Calculated properties

According to rev-vdW-DF2, Ba2 O18 Te3 V4 in C2/c, monoclinic has a lattice constant a of 19.985 Å, a cell length b of 5.576 Å, a cell parameter along the c axis of 14.763 Å and a β of 98.98 degrees.
In the lab, Cr3C2 (Pnma) shows a = 5.553 Å (on the paper's own axes). According to optB86b-vdW, trichromium dicarbide in Pnma, orthorhombic has a lattice constant a of 5.454 Å, a cell length b of 2.780 Å and a cell parameter along the c axis of 11.405 Å.
According to HSE06, Li2 Mo1 O6 Te1 in P2_1/c, monoclinic has a lattice constant a of 5.368 Å, a cell length b of 13.175 Å, a cell parameter along the c axis of 8.433 Å and a β of 124.58 degrees.
Experiment gives Cs2HgCl4 (Pnma) a = 9.814, b = 7.602, c = 13.42 Å (295 K, diffraction, on the paper's own axes). At the revPBE+D3 level, Cs2HgCl4 in Pnma shows a lattice constant a of 10.103 Å, a cell length b of 7.668 Å and a cell parameter along the c axis of 13.545 Å.
Experimentally, LuN (Fm-3m) has a = 4.766 Å (rock-salt). According to r²SCAN+D4, lutetium mononitride in Fm-3m, cubic has a lattice constant a of 4.725 Å.
As measured, Ba3Ho2P4S16 (Pbcn) has a = 19.088, b = 10.248, c = 12.565 Å (293 K, diffraction, on the paper's own axes). According to revPBE+D3, Ba3Ho2P4S16 in Pbcn has a lattice constant a of 18.828 Å, a cell length b of 10.126 Å and a cell parameter along the c axis of 12.447 Å.
Experiment gives Ag1 Se2 Tl1 (P-31m) a = 9.7, c = 8.25 Å (298 K). According to revTPSS, Ag1 Se2 Tl1 in P-31m, trigonal has a lattice constant a of 10.237 Å and a cell parameter along the c axis of 7.379 Å.
Experiment gives PbCuAsS3 (Pmn21) a = 7.634, b = 8.076, c = 8.737 Å (diffraction, on the paper's own axes). At the HSEsol level, seligmannite (PbCuAsS3) shows a lattice constant a of 7.559 Å, a cell length b of 8.020 Å and a cell parameter along the c axis of 8.797 Å.
When ScAl3 (Pm-3m) is measured, a = 4.1 Å (Cu3Au type). At the r²SCAN level, L12 ScAl3 in Pm-3m shows a lattice constant a of 4.089 Å.
In experiments on Cu3SbSe4 (I-42m), a = 5.654, c = 11.256 Å (tetragonal). According to OFR2, Cu3SbSe4 in I-42m has a lattice constant a of 5.631 Å and a cell parameter along the c axis of 11.188 Å.
Experiment gives Cs1 Cu1 S3 Zr1 (Cmcm) a = 3.781 Å (single crystal, 293 K, single-crystal X-ray diffraction, on the paper's own axes). According to LAK, Cs1 Cu1 S3 Zr1 in Cmcm, orthorhombic has a lattice constant a of 3.839 Å, a cell length b of 15.580 Å and a cell parameter along the c axis of 9.976 Å.
In experiments on CsBr (Pm-3m), a = 4.29 Å (CsCl type (B2), 298 K). At the GGA-PBE level, CsCl-type CsBr in Pm-3m shows a lattice constant a of 4.389 Å.